Simulation summary

[GGA-PBEsol] Al3NiZr2 (10-14) surface in #166, spin-unpolarized: surface energy per unit area = 2.07 J m-2
[r2SCAN meta-GGA] L10 titanium monoaluminide (100) surface: surface energy per unit area = 2.08 J m-2
[r2SCAN meta-GGA] Mg3SrGeN4 (001) surface in #8 (remark: may be polar): surface energy per unit area = 1.39 J m-2
[PBE0] X2-yttrium oxyorthosilicate: computed energy gap = 7.21 eV [experimental value: optical gap = 6.69 eV (8 K)]